Formula  Space group  System  Theory  Average volume per atom [Å3/atom]  measured
alpha-LiAlO₂  -  -  SevenNet-0 (machine-learned potential)  8  LiAlO2 (P41212): volume = 10.52 Å³/atom (diffraction)
ordered Ta₀.₅Nb₀.₅P  #44  +1.5% biaxial strain in the (001) plane  SevenNet-l3i5 (machine-learned potential)  16  -